LaNiO₂ [P4/mmm, #123] / r²SCAN+D4 / isotropic shear modulus: 74.9 GPa / isotropic Young's modulus: 195 GPa / isotropic Poisson's ratio: 0.300 / elastic constant C11: 328 GPa / elastic constant C12: 143 GPa / elastic constant C13: 70.4 GPa
rhombohedral As / OFR2 / isotropic shear modulus: 36.3 GPa / isotropic Young's modulus: 87.5 GPa / isotropic Poisson's ratio: 0.206 / elastic constant C11: 140 GPa / elastic constant C12: 40.0 GPa / elastic constant C13: 27.9 GPa [measured: Young's modulus = 75.8 GPa, C11 = 130 GPa (trigonal, single crystal, 298 K), C12 = 30.3 GPa (trigonal, single crystal, 298 K), C13 = 62.3 GPa (α-As)]
antifluorite Be₂B / GGA-PBEsol / isotropic shear modulus: 114 GPa / isotropic Young's modulus: 273 GPa / isotropic Poisson's ratio: 0.195 / elastic constant C11: 266 GPa / elastic constant C12: 90.9 GPa / elastic constant C13: 90.9 GPa [measured: shear modulus = 123 GPa (ceramic, ultrasonic velocity)]
C15 ZrCr₂ [Fd3̄m, #227] / revTPSS / isotropic shear modulus: 58.7 GPa / isotropic Young's modulus: 160 GPa / isotropic Poisson's ratio: 0.363 / elastic constant C11: 267 GPa / elastic constant C12: 160 GPa / elastic constant C13: 160 GPa
PbF₂ [Fm3̄m, #225] / GGA-PBE / isotropic shear modulus: 22.6 GPa / isotropic Young's modulus: 60.9 GPa / isotropic Poisson's ratio: 0.347 / elastic constant C11: 102 GPa / elastic constant C12: 48.6 GPa / elastic constant C13: 48.6 GPa [measured: shear modulus = 22.7 GPa (β), Young's modulus = 60.6 GPa (β), Poisson's ratio = 0.334 (fluorite, single crystal, 298 K, Hill average of single-crystal constants, resonance), C11 = 88.8 GPa (fluorite, single crystal), C12 = 47.2 GPa (cubic, single crystal, 300 K)]
α-AlO(OH) / GGA-PBEsol / isotropic shear modulus: 120 GPa / isotropic Young's modulus: 288 GPa / isotropic Poisson's ratio: 0.201 / elastic constant C11: 343 GPa / elastic constant C12: 92.9 GPa / elastic constant C13: 83.3 GPa [measured: shear modulus = 117.2 GPa (by Brillouin spectroscopy, on a single crystal)]
HoPO₄ [I4₁/amd, #141] / MS2 / isotropic shear modulus: 64.9 GPa / isotropic Young's modulus: 171 GPa / isotropic Poisson's ratio: 0.315 / elastic constant C11: 270 GPa / elastic constant C12: 36.4 GPa / elastic constant C13: 111 GPa [measured: Young's modulus = 170 GPa (polycrystal, 98% dense), Poisson's ratio = 0.299 (polycrystal, 98% dense)]
wurtzite InN [P63mc] / r²SCAN+D4 / isotropic shear modulus: 56.6 GPa / isotropic Young's modulus: 150 GPa / isotropic Poisson's ratio: 0.325 / elastic constant C11: 226 GPa / elastic constant C12: 113 GPa / elastic constant C13: 94.2 GPa [measured: C12 = 104 GPa (298 K); InN (P63mc): C11 = 225 GPa (film, grazing-incidence inelastic x-ray scattering), C13 = 108 GPa (film, grazing-incidence inelastic x-ray scattering)]
hexagonal VB₂ / MS2 / isotropic shear modulus: 262 GPa / isotropic Young's modulus: 608 GPa / isotropic Poisson's ratio: 0.162 / elastic constant C11: 737 GPa / elastic constant C12: 118 GPa / elastic constant C13: 130 GPa [measured: Young's modulus = 510 GPa]
CdI2-type CoBr₂ / vdW-DF3-opt2 / isotropic shear modulus: 11.2 GPa / isotropic Young's modulus: 29.4 GPa / isotropic Poisson's ratio: 0.315 / elastic constant C11: 58.0 GPa / elastic constant C12: 31.4 GPa / elastic constant C13: 11.5 GPa
zinc-blende InAs [F4̄3m, #216] / r²SCANh / isotropic shear modulus: 30.4 GPa / isotropic Young's modulus: 78.2 GPa / isotropic Poisson's ratio: 0.285 / elastic constant C11: 87.7 GPa / elastic constant C12: 47.2 GPa / elastic constant C13: 47.2 GPa [measured: shear modulus = 28 GPa, Young's modulus = 74 GPa, Poisson's ratio = 0.28 (polycrystal), C11 = 83.4 GPa (zincblende), C12 = 45.4 GPa (293 K)]
C15 TaV2 [Fd-3m] / optB86b-vdW / isotropic shear modulus: 35.1 GPa / isotropic Young's modulus: 99.6 GPa / isotropic Poisson's ratio: 0.419 / elastic constant C11: 264 GPa / elastic constant C12: 176 GPa / elastic constant C13: 176 GPa [measured: shear modulus = 47.8 GPa (10 K, resonant ultrasound spectroscopy), Poisson's ratio = 0.375 (300 K, resonant ultrasound spectroscopy); TaV2 (alloy, Im-3m): Young's modulus = 143.8 GPa (295 K, resonant ultrasound spectroscopy)]
Ti2SnC MAX phase [P63/mmc] / B3LYP / isotropic shear modulus: 89.7 GPa / isotropic Young's modulus: 219 GPa / isotropic Poisson's ratio: 0.221 / elastic constant C11: 264 GPa / elastic constant C12: 86.0 GPa / elastic constant C13: 55.8 GPa [measured: shear modulus = 83.9 GPa, Young's modulus = 207.4 GPa, Poisson's ratio = 0.24]
CaTi2O4-type MgCr₂O₄ / SCAN / isotropic shear modulus: 108 GPa / isotropic Young's modulus: 275 GPa / isotropic Poisson's ratio: 0.280 / elastic constant C11: 402 GPa / elastic constant C12: 126 GPa / elastic constant C13: 76.8 GPa
euclase (BeAlSiO₄(OH)) / r²SCAN / isotropic shear modulus: 101 GPa / isotropic Young's modulus: 249 GPa / isotropic Poisson's ratio: 0.237 / elastic constant C11: 296 GPa / elastic constant C12: 86.4 GPa / elastic constant C13: 104 GPa
Ni₃₁Si₁₂ [P321, #150] / GGA-PBE / isotropic shear modulus: 67.0 GPa / isotropic Young's modulus: 181 GPa / isotropic Poisson's ratio: 0.349 / elastic constant C11: 301 GPa / elastic constant C12: 164 GPa / elastic constant C13: 144 GPa [measured: Ni31Si12 (P321): Young's modulus = 177 GPa (average in polycrystalline thin film)]
hashemite (BaCrO₄) / r²SCAN+D4 / isotropic shear modulus: 15.7 GPa / isotropic Young's modulus: 43.3 GPa / isotropic Poisson's ratio: 0.373 / elastic constant C11: 95.4 GPa / elastic constant C12: 51.2 GPa / elastic constant C13: 39.1 GPa
dolomite CaMg(CO₃)₂ / B3LYP / isotropic shear modulus: 46.7 GPa / isotropic Young's modulus: 120 GPa / isotropic Poisson's ratio: 0.283 / elastic constant C11: 200 GPa / elastic constant C12: 66.6 GPa / elastic constant C13: 54.8 GPa [measured: shear modulus = 45 GPa (dolomite), Young's modulus = 116.6 GPa (dolomite), Poisson's ratio = 0.3 (dolomite, isotropic polycrystal average), C11 = 205 GPa (dolomite), C12 = 68.5 GPa (Brillouin scattering), C13 = 57.4 GPa (dolomite, 298 K)]
B2 CoAl / GGA-PBEsol / isotropic shear modulus: 128 GPa / isotropic Young's modulus: 316 GPa / isotropic Poisson's ratio: 0.230 / elastic constant C11: 326 GPa / elastic constant C12: 129 GPa / elastic constant C13: 129 GPa [measured: Young's modulus = 294 GPa (B2)]
Ni [Fm-3m] / rev-vdW-DF2 / isotropic shear modulus: 99.1 GPa / isotropic Young's modulus: 257 GPa / isotropic Poisson's ratio: 0.297 / elastic constant C11: 294 GPa / elastic constant C12: 170 GPa / elastic constant C13: 170 GPa [measured: shear modulus = 76 GPa (electroformed), Young's modulus = 210 GPa (fcc), Poisson's ratio = 0.31 (fcc), C11 = 247 GPa (cubic, single crystal, 298 K), C12 = 150.8 GPa (fcc, 0 K)]
pyrite-type NiS2 [Pa-3] / r²SCAN / isotropic shear modulus: 70.4 GPa / isotropic Young's modulus: 169 GPa / elastic constant C11: 190 GPa / elastic constant C12: 46.3 GPa / elastic constant C13: 46.3 GPa / elastic constant C33: 190 GPa
wurtzite AlN / r²SCAN+rVV10 / isotropic shear modulus: 132 GPa / isotropic Young's modulus: 328 GPa / isotropic Poisson's ratio: 0.242 / elastic constant C11: 410 GPa / elastic constant C12: 141 GPa / elastic constant C13: 108 GPa [measured: shear modulus = 135 GPa (isotropic average of measured elastic constants), Young's modulus = 345 GPa (bulk value), Poisson's ratio = 0.25 (hexagonal, ceramic), C11 = 411 GPa (wurtzite, single crystal, Brillouin scattering), C12 = 140 GPa (hexagonal, single crystal, extracted by fitting measured SAW data, surface acoustic wave velocities), C13 = 99 GPa]
Ca₃Ga₃TaSi₂O₁₄ [P321, #150] / AM05 / isotropic shear modulus: 28.6 GPa / isotropic Young's modulus: 78.5 GPa / isotropic Poisson's ratio: 0.373 / elastic constant C11: 145 GPa / elastic constant C12: 71.4 GPa / elastic constant C13: 74.3 GPa [measured: C11 = 159.8 GPa (4.2 K, ultrasonic pulse-echo), C12 = 83.15 GPa (4.2 K, ultrasonic pulse-echo), C13 = 70.6 GPa (4.2 K, ultrasonic pulse-echo)]
chromite (FeCr₂O₄) / PBE0 / isotropic shear modulus: 69.2 GPa / isotropic Young's modulus: 186 GPa / isotropic Poisson's ratio: 0.343 / elastic constant C11: 258 GPa / elastic constant C12: 167 GPa / elastic constant C13: 167 GPa [measured: shear modulus = 104.9 GPa (chromite, spinel, single crystal, 298 K), C11 = 322 GPa (chromite, spinel, single crystal, 298 K), C12 = 143.7 GPa (chromite, single crystal, 298 K)]